First-principles data

Compound & Space group & System & experiment & Functional & Calculated largest Eg near the Fermi energy [eV] & Calculated energy of the lowest unoccupied state relative to the highest occupied state [eV] \\
\hline
tetragonal ordered Mg0.5Zn0.5O & No. 115 & - & Mg0.5Zn0.5O (alloy): band gap = 4.5 eV (film, metastable solid solution) & PBE0@PBE & 4.423 & 4.423 \\
hexagonal InGa2N3 & No. 186 & point defect As_N (next to 1 Ga and 3 In), 1 of 18 replaced & - & r²SCANh & 0.452 & 0.452 \\
In2SeS & P-3m1 & neutral S-on-Se antisite, under -1.5% of biaxial strain in the (0001) plane, 32-atom cell & - & LDA & 0.567 & 0.567 \\
orthorhombic ordered Cd0.25Hg0.75I0.75Br1.25 & No. 25 & neutral point defect Cd_Hg (next to 2 Br and 2 I), 24-atom supercell & - & HSE06@PBE & 2.261 & 2.261 \\
tetragonal ordered CdSe0.5Te0.5 & No. 115 & - & - & PBE & 0.423 & 0.423 \\
monoclinic InGa2As3 & No. 6 & - & - & HSE06 & 0.812 & 0.812 \\
rutile manganous fluoride & - & - & band gap = 9.0 eV (rutile) & r²SCAN+rVV10 & 2.981 & 2.981 \\
InYAl2N4 & P-42m & - & - & PBE & 1.289 & 1.289 \\
CaCl2 & Fm-3m & neutral Cl vacancy, 24-atom cell & undoped CaCl2 (Pnnm): band gap = 10.5 eV (single crystal, XPS and quantum yield) & PBE+D3(BJ) & 4.268 & 0.000 \\
cubic SnOS & No. 198 & - & - & HSE06@PBE & 0.863 & 0.863 \\
trigonal ordered Mg0.25Zn0.75O & No. 156 & - & Mg0.25Zn0.75O (alloy, P63mc): band gap = 3.83 eV (film, optical absorption) & HSE06 & 2.929 & 2.929 \\
HfO2 & P42/nmc & under -3% of biaxial strain in the (001) plane & unstrained HfO2 (phase not stated): band gap = 5.65 eV (indirect) & PBE & 4.782 & 4.782 \\